DFT results

LuBi3O6 (space group R-3, no. 148)
functional: G0W0 with spin-orbit coupling
calculated E_gap: 3.7 eV

Ge2Te3 (space group R-3m, no. 166)
functional: HSE06 with spin-orbit coupling
SOC-included electronic gap at the HSE06 level: 0.00 eV
signed inversion gap at the HSE06 level (positive if normal, negative if inverted): -0.91 eV
HSE06 topological band gap: 0.00 eV

RuZn5 (space group P-62m, no. 189)
functional: DFT (r2SCAN)
theoretical density: 8.66 g/cm³
E_compound − E_competing phases: 123 meV atom⁻¹
crystal binding energy relative to isolated atoms: 2.32 eV atom⁻¹
density of states at the Fermi energy: 0.39 per eV per atom

SrTi4O9 (space group P4/n, no. 85), temperature: 300
functional: hybrid DFT (HSE06)
lattice part of the thermal conductivity parallel to c at 300 K (Boltzmann transport theory, HSE06 hybrid DFT): 2.66 W/m·K

Sr14Sn3As12 (space group R3, no. 146)
functional: r2SCAN+rVV10
theoretical density: 4.85 g/cm³
E_compound − E_competing phases: -23 meV atom⁻¹
crystal binding energy relative to isolated atoms: 3.80 eV atom⁻¹

La3MoO7 (space group Pmn21)
functional: r2SCAN+U
remark: the magnetic order is undecided
net magnetization: 0.1 μB per atom

La3Mg2TaO9 (space group P21/c), temperature: 300
functional: DFT (r2SCAN)
r2SCAN-BTE orientationally averaged lattice thermal conductivity at 300 K in the isotopically pure limit: 2.76 W/m·K
fractional four-phonon contribution to the inverse lifetime of heat-carrying phonons at 300 K from Boltzmann transport theory at the r2SCAN level: 5.6 %
Λ_50 at 300 K (phonon BTE, r2SCAN): 47.6 nm

NbCuSi (space group Pnma), (210) surface
functional: DFT (r2SCAN)
work function: 4.7 eV

Cu6CrO8Cl (space group Fm-3m, no. 225)
functional: r2SCAN+U
remark: the magnetic order is undecided
net magnetization: 0.2 μB per atom

Nb3Ni (space group Pm-3n, no. 223), (210) slab, no spin
functional: DFT (r2SCAN)
surface energy σ: 2.6 J m⁻²

rhombohedral GeSe (space group R3m, no. 160)
functional: r2SCAN+rVV10
bulk modulus B_0: 39 GPa
measured: GeSe (Pnma): bulk modulus 37.9 GPa

Li2Pd2Si (space group Fddd, no. 70)
functional: r2SCAN+rVV10
theoretical density: 6.43 g/cm³
E_compound − E_competing phases: -1 meV atom⁻¹
crystal binding energy relative to isolated atoms: 3.99 eV atom⁻¹
density of states at the Fermi energy: 0.24 per eV per atom

spinel Yb2FeS4
functional: DFT (r2SCAN)
enthalpy of formation: -1.6 eV atom⁻¹

Ge4Te3S (space group P2/c)
functional: DFT (r2SCAN)
calculated E_gap: 0.5 eV

PtAlGe (space group F-43m)
functional: the bands' velocities (r2SCAN, with PBEsol's spin-orbit correction)
unscreened plasma frequency (r2SCAN, spin-orbit corrected where applicable): 6.32 eV

TaS (space group P-6m2, no. 187)
functional: DFT (r2SCAN)
minimum plasma energy over polarizations: 6.27 eV
second-largest principal plasma energy ħω_p as a fraction of the largest: 0.78
fraction of incident solar radiation absorbed by a flat surface: 39 %
daylight transmittance at a film thickness of 10 nm: 52 %
plasmonic figure of merit −ε′/ε″ at 633 nm: 0.24
reflectivity R(λ = 633 nm): 40 %

Bi6CoO12 (space group P-1, no. 2)
functional: DFT (r2SCAN)
remark: without scattering by spins
lattice thermal conductivity along the a axis at 300 K from the Boltzmann transport equation with r2SCAN: 1.12 W/m·K
component of the lattice thermal conductivity tensor along b at 300 K (DFT-r2SCAN, BTE): 0.88 W/m·K
lattice contribution to the c-axis thermal conductivity at 300 K from Boltzmann transport theory at the r2SCAN level: 0.86 W/m·K
r2SCAN-BTE orientationally averaged lattice thermal conductivity at 300 K in the isotopically pure limit: 0.96 W/m·K
LTC in the direction of easiest heat flow at 300 K from the phonon Boltzmann equation at the r2SCAN level: 1.14 W/m·K

Mg2HgZnS4 (space group I-42m, no. 121)
functional: Boltzmann equation in r2SCAN+rVV10
off-diagonal fraction κ_OD/κ_L at 300 K (BTE, r2SCAN): 4.15 %
highest-to-lowest directional ratio of lattice thermal conductivity κ_l at 300 K obtained by solving the BTE with r2SCAN force constants: 1.44
minimum over directions of the lattice thermal conductivity κ_l at 300 K from r2SCAN Boltzmann transport: 2.80 W/m·K
average frequency-normalised phonon linewidth at 300 K (Boltzmann transport, r2SCAN): 2.00 %
mean κ_lat at T = 300 K obtained by solving the phonon Boltzmann equation with r2SCAN force constants: 3.62 W/m·K
orientationally averaged lattice contribution to the thermal conductivity for a crystallite size of 50 nm at 300 K (vdW-corrected r2SCAN): 2 W/m·K

Pt7Cu (space group Fm-3m, no. 225)
functional: DFT (r2SCAN)
ξ_clean (r²SCAN): 852 nm
r2SCAN London penetration depth λ_L in the clean limit: 32 nm
λ⟨ω²⟩ (r2SCAN): 77 meV²
logarithmic average phonon frequency ω_log in r2SCAN: 11.5 meV

Mn2Pd5Zn (space group Cmmm, no. 65), (110) slab
functional: DFT (r2SCAN)
surface energy σ: 1.7 J m⁻²

Pd3S2 (space group R32, no. 155)
functional: HSE06, intrinsic part, bands filled at 300 K
spin-Hall conductivity (SHC) at the HSE06 level: 161 ħ/e S/cm
SHC for spin along the spin-current direction (HSE06): 158 ħ/e S/cm

AgIn3 (space group R-3m)
functional: DFT (r2SCAN)
√⟨v_F²⟩: 12.33 10⁵ m/s
plasma frequency for light polarized along a: 8.58 eV
plasma energy along the b direction: 8.58 eV
plasma frequency along the c axis: 6.13 eV

Mg2Ge2AsP3 (space group C2, no. 5)
functional: hybrid DFT (HSE06)
calculated lowest direct bandgap: 2.03 eV
theoretical density: 3.31 g/cm³
E_compound − E_competing phases: 9 meV atom⁻¹

SrTe3O8 (space group C2/c, no. 15)
functional: hybrid DFT (HSE06)
volume per atom: 15 Å3/atom
measured: SrTe3O8 (P42/m): volume 13.15 Å³/atom (295 K, diffraction)

Cd2Sn2AsP3 (space group C2, no. 5)
functional: strained cells' levels (r2SCAN, without spin-orbit coupling)
deformation potential E_def of the valence band: 1.4 eV

Mg6IrBi2 (space group P-62m)
functional: DFT (r2SCAN)
volume per atom: 23 Å3/atom

K2Mo3O10 (space group C2/c)
functional: DFT (r2SCAN)
theoretical density: 3.58 g/cm³
E_compound − E_competing phases: 8 meV atom⁻¹
crystal binding energy relative to isolated atoms: 5.34 eV atom⁻¹
measured: density 3.64 g/cm³ (single crystal, X-ray density, X-ray diffraction)

CaIn (space group Pm-3m, no. 221), spin-orbit: if heavy
functional: linear response in r2SCAN
electron-phonon interaction constant λ: 0.56

KBa3Bi4O12 (space group Pmm2, no. 25), (010) slab
functional: DFT (r2SCAN)
surface energy σ: 0.6 J m⁻²

Cd2SnSiAs4 (space group I-4, no. 82)
functional: DFT (r2SCAN)
enthalpy of formation: -0.2 eV atom⁻¹

CdMn2O4 (space group Fddd)
functional: r2SCAN+U
magnetization: 0.00 T
energy change from FM to the most stable non-FM ordering: -36.2 meV per magnetic atom

Mg2SeS (space group R-3m, no. 166)
functional: G₀W₀@r2SCAN, with spin-orbit coupling where it matters, averaged at 300 K, over all directions
direction-averaged hole mass from G0W0: 0.663 m_e